DFT results

Compound	Symmetry	System	Theory	Volume per atom [Å3/atom]	lab value
α-BeCl2	Ibam	-	r2SCAN+rVV10	21.5	volume 22.58 Å³/atom (diffraction)
MgO3Si	Pmma	-	rev-vdW-DF2	11.1	MgO3Si (Pbca): volume 10.40 Å³/atom (diffraction)
Bi2O6PbZr	R3	-	MACE-MPA-0 (machine-learned potential)	16.7	-
Br3ClCs2Hg	Immm	(100)-plane biaxial strain: -0.5%	r2SCAN+rVV10+SOC	37.1	-
NaOSbSr2	P4/mmm	-	vdW-DF-C09	24.0	-
L21 Co2ScSn	-	-	r2SCAN	14.8	volume 14.81 Å³/atom (diffraction)
Al2GaInP4	Cm	(001)-plane biaxial strain: -3%	MS1	21.0	-
Sc2BiS4	C2/m	-	HSE06	24.2	-
O3Rb	P21	-	PBEsol	17.2	-
Pb4S4SeZn	R3m	-	r2SCAN+rVV10	24.6	-
Ca4ClIN2	R-3m	(11-20)-plane biaxial strain: +1.2%	SevenNet-l3i5 (machine-learned potential)	21.6	-
AgBa2Cu3O4	C2/m	at 3 GPa	PBEsol	15.9	-
Se3Y2	R-3c	-	MACE-MPA-0+D3(BJ) (machine-learned potential)	28.2	-
GaIn4PSb4	R3m	-	PBEsol	31.5	-
PtRh	R-3m	-	BEEF-vdW	15.1	-
Bi2InOSc	P4/mmm	-	HSE06	23.7	-
AgAu2Cu	Pmm2	-	r2SCAN+rVV10	15.8	-
C2InKO6	R-3	(0001)-plane biaxial strain: -0.8%	r2SCAN	13.1	-
Zn4SSe2Te	Pmm2	-	Stillinger-Weber (force field)	23.6	-
CaF6Re	R-3	(11-20)-plane biaxial strain: +1%	PBEsol	18.4	-
CsBiF4	P4/mmm	-	AM05	19.0	-
AgF2Li	P63/mmc	-	PBEsol	10.7	-
CaPd7	Fm-3m	-	r2SCAN+D3(BJ)-ATM+SOC	15.6	-
Cd2HgSe4Zn	Cm	(001)-plane biaxial strain: -0.8%	PET-OMat-S (machine-learned potential)	28.2	-